Calculated properties

SnZnTe2 (space group R3m) by LDA -> volume 30.3 Å³ per atom
InGaO3 (space group R3c), +1.5% (0001) biaxial strain by r²SCAN -> volume 11.2 Å³ per atom; vs observed: unstrained InGaO3 (P63/mmc): volume = 11.42 Å³/atom (diffraction)
Ni3In2Bi (space group P-6m2) by r²SCAN -> volume 17.8 Å³ per atom
full-Heusler TaFe2Al (space group Fm-3m), at 4 GPa by EAM (force field) -> volume 13.2 Å³ per atom
InAlB2P4 (space group Pm) by r²SCAN -> volume 17.1 Å³ per atom
Lu2Sc4Bi3Te3 (space group C2/m) by r²SCAN -> volume 27.2 Å³ per atom
MgHg3S2Se2 (space group R3m) by SG4 -> volume 26.4 Å³ per atom
YRhGe3 (space group I4mm) by MS2 -> volume 18.7 Å³ per atom
Ba3Sr3Te2Se4 (space group C2) by optB88-vdW -> volume 35.8 Å³ per atom
Cd2GeSiBi4 (space group I-4), under an applied pressure of 3 GPa by r2SCAN+SOC -> volume 32.3 Å³ per atom
fcc titanium by EAM (force field) -> volume 17.9 Å³ per atom; vs observed: Ti (P63/mmc): volume = 17.66 Å³/atom (diffraction)
SrMgPd2Zn2 (space group P-3m1) by HISS -> volume 20.7 Å³ per atom